First-principles data

ordered ZnTe₀.₇₅S₀.₂₅ in P4̄3m, -2.4% biaxial strain in the (001) plane, other dimensions held
functional: PBE+D3(BJ)
remark: doubtful
average electron effective mass: 0.24 m_e

Ti₂Si₃C₅ in P3m1, at 10 GPa
functional: GGA-PBEsol
lowest optical-branch frequency at the BZ center (negative for an imaginary mode): 76.74 1/cm

cubic NbC, -2.4% biaxial strain in the (001) plane, other dimensions held
functional: GGA-PBEsol
calculated band gap Eg: 0.00 eV
measured: unstrained NbC (Fm-3m): band gap 0 eV (a metal, no gap)

ordered IrGe₀.₁₂₅Si₀.₈₇₅ in Cm
functional: WC
density of states within about 0.4 eV of the Fermi energy: 0.447 states/eV per atom

SeVO₄F in C2/c
functional: r2SCAN meta-GGA
calculated E_CBM − E_VBM over the mesh k-points only (may exceed the true Eg, taken as 0 if below 0.1 eV): 0.70 eV

IrNiGe in P6₃/mmc
functional: rSCAN
remark: doubtful: it includes the strain energy of another functional's geometry
formation enthalpy: -0.15 eV atom⁻¹

ordered Cd₀.₂₅Zn₀.₇₅O in Pm, +2% uniaxial strain along [010], other dimensions held
functional: GGA-PBEsol
total energy per atom referenced to zero strain: 2.528 meV atom⁻¹
σ_uniaxial (tensile > 0): 3.370 GPa

rhombohedral Al₄C₃
functional: GGA-PBEsol
a: 3.339 Å
unit-cell parameter c: 24.99 Å
density ρ: 2.973 g/cm3
average nearest-neighbor distance: 1.966 Å
shortest Al nearest-neighbour distance: 1.920 Å
longest Al–neighbour distance in the first coordination sphere: 2.170 Å
measured: a = 3.338, c = 24.989 Å (X-ray diffraction), density 2.99 g/cm³ (specific gravity)

ordered Ge₀.₂Si₀.₈C in R3m, on the lattice of SnSi4C5
functional: GGA-PBE
average electron effective mass: 0.33 m_e

ordered Mg₀.₅Cd₀.₂₅Zn₀.₂₅S in P4mm
functional: HSE06@PBE
calculated minimum vertical band gap: 2.376 eV

InTe in P6₃/mmc
functional: PBE+D3(BJ)
density ρ: 6.734 g/cm3
average nearest-neighbor distance: 3.110 Å
a: 4.255 Å
unit-cell parameter c: 7.624 Å
min. NN distance for In: 3.110 Å
measured: InTe (tetragonal, I4/mcm): density 6.29 g/cm³

Nowotny–Juza LiZnP, +2% biaxial strain in the (001) plane
functional: GGA-PBEsol
remark: without LO-TO splitting
maximum zone-center phonon frequency (no LO-TO splitting): 373 1/cm
measured: unstrained LiZnP (F-43m): highest zone-centre phonon 363 cm⁻¹ (Raman scattering)

HfTiO4 in R-3m
functional: GGA-PBEsol
V/N: 9.9 Å³/atom

ordered LiTa₀.₅Nb₀.₅O₃ in R3̄
functional: optB88-vdW
remark: doubtful: it includes the strain energy of another functional's geometry
formation enthalpy: -3.05 eV atom⁻¹

InGa₅N₆ in Cm
functional: PBE+D3(BJ)
average electron effective mass: 0.14 m_e

InAlO₃ in Cm
functional: GGA-PBE
calculated minimum vertical band gap: 2.213 eV